Simulation summary

Q: What does LDA give for WNbSiC$_3$ (P3m1)?
A: The electronic DOS in a window of about ±0.2 eV centered on the Fermi energy is 0.429 states/eV per atom.

Task: estimate the HSEsol result for Li$_2$O (P4$_2$/mnm).
Answer: calculated band gap 5.06 eV
In experiments on Li2O (Fm-3m), the band gap is 8.0 eV (single crystal).

Task: estimate the LDA result for ZnCdRbCsF$_6$ (F$\bar{4}$3m) (remark: doubtful).
Answer: m$_h$* (harmonic average over directions) 1.004 mₑ

Task: estimate the HSE06 result for WLi$_2$OF$_5$ (Cm).
Answer: V/N 10.8 Å^3/atom

Task: estimate the HSE06 result for ZrMoSi4C6 (Pmm2).
Answer: V/N 11.6 Å^3/atom

Task: estimate the AM05 result for HfCa$_2$S$_4$ (I4/mmm).
Answer: lowest Γ-point phonon frequency excluding acoustic modes (imaginary reported as negative) -113.1 cm-1

Q: What does r2SCAN give for chalcostibite CuSbS$_2$ (+1.5% uniaxial strain along [100])?
A: The V/N is 21.2 Å^3/atom.
In the lab, unstrained CuSbS2 (Pnma) shows a volume of 20.69 Å³/atom (diffraction).

Task: estimate the HSE06 result for ZnCoLu (Imma).
Answer: θ$_D$^el 231.8 K

Task: estimate the PBEsol result for Al$_8$RuFe$_3$ (Immm) (remark: doubtful: it relaxed to a cell whose proportions differ from the given one's by over 8%).
Answer: V/N 12.8 Å^3/atom

Task: estimate the PBEsol result for Hf$_2$CsN$_3$ (P$\bar{3}$m1).
Answer: formation energy per atom -1.45 eV/atom

Task: estimate the HSE06 result for Ag$_4$BaAs$_2$ (R$\bar{3}$m) (remark: without LO-TO splitting).
Answer: ω$_{max}$(Γ) 159 cm-1

Task: estimate the r2SCAN result for Ti4ZrN4 (I4/m).
Answer: elastic stiffness constant C$_{33}$ 454.6 GPa, elastic stiffness constant C$_{44}$ 129.2 GPa, Poisson's ratio (Voigt–Reuss–Hill average) 0.258, polycrystalline longitudinal sound velocity 8.712 km/s, speed of sound (shear waves, polycrystal) 4.976 km/s and θ$_D$^el 739.0 K